Simulation summary

compound & space group & case & functional & remark & result & measured \\
\hline
C$_{2}$SiTi$_{4}$Zn & P$\bar{6}$m2 & - & PBEsol & - & volume 13.0 Å³ per atom & - \\
ordered SrS$_{0.25}$Se$_{0.75}$ & P4/mmm & - & PBEsol & - & volume 29.0 Å³ per atom & - \\
ThSi2-type Si$_{2}$Y & I4$_{1}$/amd & +1.5% [100] uniaxial strain & LDA & - & density of states within about 0.2 eV of the Fermi level 0.449 states/eV per atom & - \\
potassium lithium cadmium oxide KLiCdO$_{2}$ & P3m1 & - & PBEsol & doubtful & mean electronic relative permittivity 4.134; mean lattice thermal conductivity at 300 K 3.314 W/(m K); lattice thermal conductivity across the c axis at 300 K 3.755 W/(m K); lattice thermal conductivity along the c axis at 300 K 2.432 W/(m K); mean lattice thermal conductivity at 300 K with a single isotope of each element 3.338 W/(m K); long-wavelength refractive index (mean over directions) 2.033 & - \\
RaPtBr6 & R-3m & - & PBEsol & doubtful & mean electron mass 0.34 electron masses & - \\
ω-Ti & - & - & HSEsol & without LO-TO splitting & top optical phonon 256 cm⁻¹ & - \\
wurtzite BN & - & [11$\bar{2}$0], [1$\bar{1}$00] shear strain component = +2.25% & HSE06 & - & mean distance to the nearest neighbour 1.545 Å; shortest distance from N to its first shell of neighbours 1.545 Å; longest distance from N to its first shell of neighbours 1.570 Å & - \\
aluminum antimonide AlSb & P6$_{3}$/mmc & - & PBEsol & - & mean Fermi velocity 8.494 10⁵ m/s; energy relative to the zinc blende structure 120.7 meV/atom & - \\
Co-Pb compound CoPb$_{2}$ & I4/mcm & - & r²SCAN & - & density of states within about 0.4 eV of the Fermi level 0.849 states/eV per atom; highest zone-centre vibration of the computed cell 144.9 cm⁻¹ & - \\
Cd-Pt-Ni-Pb compound CdPtNiPb & F$\bar{4}$3m & - & LAK & - & volume 19.0 Å³ per atom & - \\
ordered BaSe$_{0.75}$Te$_{0.25}$ & I4/mmm & - & r2SCAN+D3(BJ) & - & energy of formation -2.32 eV per atom & - \\
niobium germanide Nb$_{5}$Ge & Cmmm & - & HSE06 & - & volume 17.3 Å³ per atom & - \\
Br$_{2}$CaCl$_{2}$CsRb & I4mm & - & r²SCAN & doubtful & hole mass (harmonic mean over directions) 2.349 m_e & - \\
molybdenum titanium vanadium carbide Mo$_{3}$TiV$_{2}$C$_{6}$ & P3m1 & - & r²SCAN & - & density 7.172 g/cm³; mean distance to the nearest neighbour 2.134 Å; lattice constant a 3.021 Å; lattice constant c 14.93 Å; mean distance from the Mo site to its 6 nearest neighbours 2.167 Å & - \\
La-Ir-Zn compound La$_{2}$Ir$_{2}$Zn & Immm & - & r2SCAN+rVV10 & - & density of states within about 0.2 eV of the Fermi level 0.636 states/eV per atom & - \\
BrF$_{2}$Rb & P6$_{3}$/mmc & - & DD-RSH-CAM & - & computed smallest direct gap 8.036 eV & - \\
In6N5As & P31m & - & r²SCAN & - & volume 17.2 Å³ per atom & - \\
lead cadmium telluride PbCdTe$_{2}$ & P3m1 & - & r2SCAN+rVV10 & - & density 7.045 g/cm³; mean distance to the nearest neighbour 2.934 Å; lattice constant a 4.425 Å; lattice constant c 15.98 Å; mean distance from the Te site to its first shell of neighbours 3.024 Å & - \\
bismuth selenide Bi$_{2}$Se$_{3}$ & R$\bar{3}$c & in the unit cell of Bi$_{2}$S$_{3}$ & r2SCAN+D4 & doubtful & mean electronic relative permittivity 16.04; long-wavelength refractive index (mean over directions) 4.004 & unstrained Bi2Se3 (R-3m): electronic permittivity 29 (single crystal, in the basal plane, infrared optics) \\
Mo-Pt-Ni compound MoPtNi$_{2}$ & I$\bar{4}$m2 & - & PBEsol & - & elastic constant C13 223.2 GPa; elastic constant C33 400.4 GPa; elastic constant C44 147.6 GPa; Drude plasma energy (mean over directions) 4.131 eV; Drude plasma energy (in the basal plane) 4.700 eV; Drude plasma energy (along c) 2.652 eV & - \\
Ti-Co-Ga compound Ti$_{3}$Co$_{2}$Ga$_{3}$ & P$\bar{6}$2m & - & BEEF-vdW & - & volume 14.6 Å³ per atom & - \\
hcp Co & P63/mmc & - & r²SCAN & - & net moment 1.72 μB per atom & saturation moment per atom 1.72 μB (from saturation magnetisation) \\
Ta-Ag-Al compound TaAgAl$_{2}$ & P4/mmm & - & rSCAN & - & energy of formation -0.16 eV per atom & - \\
rock salt NZr & Fm$\bar{3}$m & -3% [111] uniaxial strain & r²SCAN & - & resistivity from phonons at 300 K (in the basal plane) 13.95 μΩ cm; resistivity from phonons at 300 K (along c) 13.54 μΩ cm; electron-phonon coupling constant λ 0.803; electrons' mean free path at 300 K 5.153 nm & unstrained NZr (Fm-3m): electron–phonon coupling constant 0.67; unstrained NZr (cubic (A1), Fm-3m): resistivity 13.6 μΩ cm; unstrained NZr (cubic, Fm-3m): resistivity 21.1 μΩ cm \\